Calculated properties

crystal, space group, system, method, remark, result, measured
LiBS₂, P3m1, -, LDA, -, elastic stiffness constant C13 24.09 GPa; elastic stiffness constant C33 135.0 GPa; elastic stiffness constant C44 11.96 GPa; polycrystalline Poisson's ratio ν (Hill average) 0.353; isotropic aggregate VP 6.424 km/s; isotropic aggregate VS 3.063 km/s, -
BaH₂, Fm3̄m, -, MACE-MPA-0+D3(BJ) (machine-learned potential), -, formation enthalpy -0.58 eV per atom, "BaH2 (Pnma): formation enthalpy = -178.7 kJ/mol (298 K, standard enthalpy quoted from the National Bureau of Standards tables)"
BiSb₃Se₄Te₂, Pm, +1.6% biaxial strain in the (001) plane, HSE06@PBE, -, theoretical electronic band gap 0.57 eV, -
NbTaS₅, Pm, -, PET-OMAD-S (machine-learned potential), -, lowest ω_opt(Γ) (< 0 if imaginary) -85.76 cm⁻¹, -
MnBiSe₃, C2/m, on the lattice of BiMnS3, HSE06, -, maximum spin magnetic moment on a single atom 3.468 μ_B, -
ordered AlSb₀.₂₅As₀.₇₅, P4̄3m, +1.5% biaxial strain in the (001) plane, PBE, -, calculated density 3.695 g/cm^3; mean NN distance 2.536 Å; smallest first-neighbour distance of antimony 2.642 Å; d_max from Sb to its first coordination shell 2.642 Å; strain perpendicular to the (001) plane -1.431 %, -
ZnCa₄O₅, I4/mmm, -3% uniaxial strain along [001], PBE, -, cell length a 3.413 Å; c-axis length 22.78 Å; calculated density 3.826 g/cm^3; mean NN distance 2.220 Å; smallest first-neighbour distance of oxygen 2.118 Å; d_max from O to its first coordination shell 2.413 Å, -
NbTa₂HfC₄, Cm, -, r2SCAN, -, density of electronic states g(E) within roughly 0.2 eV on either side of the Fermi level 0.289 states/eV per atom, -
ordered AgCl₀.₅I₀.₅, P3m1, -, GW (G0W0 from PBE), -, theoretical minimum direct band gap 2.013 eV, -
CdZnS2, P3m1, "+2% biaxial strain in the (0001) plane, other dimensions held", WC, -, strain energy 7.183 meV atom⁻¹; average in-plane stress (σxx + σyy)/2 (tensile > 0) 2.739 GPa, -
Ti3CrMo2N6, P-6, +1.5% biaxial strain in the (0001) plane, LAK, -, net spin moment 0.09 μB/atom, -
ZnMg₅O₆, P31m, -, PBEsol, -, electron effective mass 0.31 m₀, -
BiPTa₂O₄Te₄, Cm, -, PBE0@PBE, "doubtful: the step to a band edge, which was taken from another method's bands, may not hold here", theoretical electronic band gap 1.38 eV, -
orthorhombic BaCl₂, Pnma, -, PBE+D3(BJ), -, theoretical minimum direct band gap 5.043 eV, -
3R-WS₂, -, +0.8% uniaxial strain along [11-20], PBE+D3(BJ), -, low-frequency dielectric constant 11.9, -
ZrFe₂BaO₆, R3, -, LDA (VWN)+U, -, maximum spin magnetic moment on a single atom 4.038 μ_B, -